Within DFT (LDA), a 2D sheet of simple hexagonal graphite (carbon) (thickness of 4 layers) is found to have an E$_{vac}$ − E$_F$ of 4.66 eV. In experiments on C (graphene, P63/mmc), the work function is 4.6 eV (monolayer). Within MS-PBEl, Ca$_2$LaY(110) surface in P4mm, No. 99 (10.5 Å thick) is found to have an E$_{vac}$ − E$_F$ of 2.66 eV. A (010) slab of SrAg$_2$In$_5$ (approximately 12 Å thick, indexed in the ordered unit cell, with Pb on the outermost In sites) was studied in DFT-PBEsol, where its E$_{vac}$ − E$_F$ equals 3.68 eV. The (100) surface of CaPtGeSi2 in I4mm (10.7 Å film) was studied in r²SCAN+SOC, where its E$_{vac}$ − E$_F$ equals 4.10 eV. The (001) surface of Pd2Au2AgCu2 in C2/m (11.8 Å film) was studied in DFT-PBEsol, where its E$_{vac}$ − E$_F$ equals 4.88 eV. The (110) surface of CoPtNi3Al3 in P4mm (8.0 Å film) was studied in DFT-HSE06, where its E$_{vac}$ − E$_F$ equals 4.84 eV. The (010) surface of TaCo in Cmcm (4.1 Å film) was studied in r²SCAN+rVV10, where its E$_{vac}$ − E$_F$ equals 3.91 eV. A (101) slab of Ta$_4$FeRh (ca. 8 Å thick, outermost iron exchanged for manganese) was studied in DFT-r2SCAN, where its E$_{vac}$ − E$_F$ equals 4.38 eV.